LDA predicts that orthorhombic Ca3PbSe4 (Imma, no. 74) (remark: doubtful: it includes the strain energy of another functional's geometry) has an energy relative to the P4/mmm order of 0.755 meV/atom.
HSE06 gives Ge2SeTe (Cm) a lattice constant a of 7.544 Å, a lattice constant b of 4.058 Å, a lattice constant c of 6.992 Å, a density of 5.751 g/cm³, a mean distance to the nearest neighbour of 2.671 Å and a β of the conventional cell of 108.3 °.
BEEF-vdW predicts that monoclinic Sc8FeCu2 (C2/m, no. 12) has a theoretical band gap of 0.00 eV.
EAM (force field) predicts that tetragonal Pd7Al (I4/mmm, no. 139) has a lowest optical phonon at the zone centre (negative if imaginary) of 89.10 cm⁻¹.
r²SCAN gives orthorhombic Zr5Ga6 (Cmmm, no. 65) a formation energy of -0.69 eV/atom.
r²SCAN predicts that rhombohedral TaPd2Au (R-3m, no. 166) has a density of states within about 0.2 eV of the Fermi level of 0.620 states/eV per atom, a mean Fermi velocity of 5.800 10⁵ m/s, a shear modulus (Hill average) of 48.39 GPa, a Young's modulus (Hill average) of 132.8 GPa, an elastic constant C11 of 245.2 GPa and an elastic constant C12 of 150.6 GPa.
optPBE-vdW gives bcc elemental chromium (+4.5% [001]/[110] shear strain) a density of states within about 0.2 eV of the Fermi level of 0.738 states/eV per atom, a mean Fermi velocity of 5.140 10⁵ m/s, an energy relative to the unstrained cell of 6.838 meV/atom and a shear stress of 4.315 GPa.
r2SCAN+D3(BJ) gives monoclinic SnPt2Se6 (C2/m, no. 12) a mean electron effective mass of 0.42 m_e.
PET-MAD-S 1.6+D3(BJ) (machine-learned potential) predicts that monoclinic C6H2F4O2 (P21/c, no. 14) (+1% isotropic strain within the (010) plane) (remark: without LO-TO splitting) has a highest zone-center phonon frequency of 3407 cm-1.
PBEsol gives tetragonal PtPd2Mg (P4/mmm, no. 123) a density of states within about 0.4 eV of the Fermi level of 0.821 states/eV per atom.
HSE06 predicts that CdO (Fm-3m) (+1% biaxial strain in the (001) plane) (remark: doubtful) has a theoretical band gap of 0.80 eV. In the lab, unstrained CdO (rocksalt, Fm-3m) shows a band gap of 0.84 eV (300 K, indirect).
r2SCAN+rVV10 gives orthorhombic Y2Fe2In (Cmmm, no. 65) (-0.8% isotropic strain within the (010) plane) a volume of 20.3 Å³/atom.
PBEsol gives orthorhombic Pt10PbGe (Pmmm, no. 47) a density of states within about 0.4 eV of the Fermi level of 0.821 states/eV per atom, a shear modulus (Hill average) of 47.00 GPa, a Young's modulus (Hill average) of 132.2 GPa, a Poisson's ratio (Hill average) of 0.407, a longitudinal speed of sound in a polycrystal of 3.893 km/s and a transverse speed of sound in a polycrystal of 1.542 km/s.
PBEsol gives FeCo4Cu8 (C2/m) (at 8 GPa) a theoretical band gap of 0.00 eV.
r²SCAN predicts that orthorhombic SrPbHf2O6 (Imm2, no. 44) (-0.75% isotropic strain within the (100) plane) has an onset of strong absorption (10 per μm) of 4.422 eV, a reflectance at 589 nm of 15.20 %, a refractive index at 589 nm of 2.278, an extinction coefficient at 589 nm of 0.000, a refractive index at 193 nm of 2.619 and an extinction coefficient at 193 nm of 1.327.
PBEsol gives tetragonal WCoCu (I4mm, no. 107) a formation energy of 0.22 eV/atom.
SCAN predicts that W2PtCo2Si4 (P3m1) has a density of states within about 0.2 eV of the Fermi level of 0.503 states/eV per atom.
PBEsol gives orthorhombic ZrRu6Si5 (Cmmm, no. 65) (remark: without LO-TO splitting) a highest zone-center phonon frequency of 439 cm-1.
PBEsol+DMFT predicts that tetragonal Fe3GeO4 (I-42m, no. 121) (at 1.5 gigapascals) (remark: not the ground state) has a largest lasting moment of a d shell in the paramagnet of 3.795 μB and a largest instantaneous moment of a d shell of 3.828 μB.
LDA gives rhombohedral Nb3W3Ga2 (R32, no. 155) (+1.5% isotropic strain within the (11-20) plane) a density of states within about 0.2 eV of the Fermi level of 1.017 states/eV per atom.
HSE06 predicts that rhombohedral AcCd2BiO6 (R3, no. 146) (ordering with R3 symmetry, 62% of pairs unlike) has an energy relative to the R3 order with 71% unlike pairs of -1.975 meV/atom.
r2SCAN+D3(BJ) gives Sn2HfSe5S (Cm) (remark: doubtful) a hole mass (harmonic mean over directions) of 0.385 m_e.
LDA gives A15 V3Ge (+1.8% [110]/[001] shear strain) a theoretical band gap of 0.00 eV. Experimentally, unstrained V3Ge (Pm-3n) has a band gap of 0 eV (a metal, no gap).
AK13 gives monoclinic GaAlBAs3 (Cm, no. 8) a mean electron effective mass of 0.31 m_e.
PET-OMat-S (machine-learned potential) predicts that trigonal RuSn4 (P3121, no. 152) has an elastic constant C44 of 35.11 GPa, a Poisson's ratio (Hill average) of 0.317, a longitudinal speed of sound in a polycrystal of 3.772 km/s, a transverse speed of sound in a polycrystal of 1.953 km/s and an elastic Debye temperature of 226.2 K.
GW (G0W0 from r2SCAN) predicts that rhombohedral Sr2CuO2I (R-3m, no. 166) (-2.4% isotropic strain within the (0001) plane) has a theoretical smallest direct gap of 3.847 eV.
r2SCAN+D3(BJ) gives triclinic C4H4GaI3N2 (P-1, no. 2) (-1.6% isotropic strain within the (001) plane) (remark: doubtful) a hole mass (harmonic mean over directions) of 2.319 m_e.
HSE06 predicts that KTlO (C2/m) (-3.6% uniaxial strain along [010]) has a theoretical smallest direct gap of 2.659 eV and a hole mass (harmonic mean over directions) of 1.212 m_e.
r2SCAN+D3(BJ) predicts that monoclinic CF4 (perfluoromethane) (C2/c, no. 15) has a density of 2.312 g/cm³ and a β of the conventional cell of 119.6 °.
PBEsol+SOC gives monoclinic Ti2Si2O7 (C2/m, no. 12) a density of states within about 0.4 eV of the Fermi level of 0.472 states/eV per atom, a largest spin moment on one atom of 0.854 μB and a largest orbital moment on one atom, in size of 0.014 μB.
PBEsol predicts that tetragonal Pb5Bi2OSe (P4/mmm, no. 123) has a volume of 29.1 Å³/atom.
PBEsol gives tetragonal Nb2Co2GaBi (I-42d, no. 122) a formation energy of -0.23 eV/atom.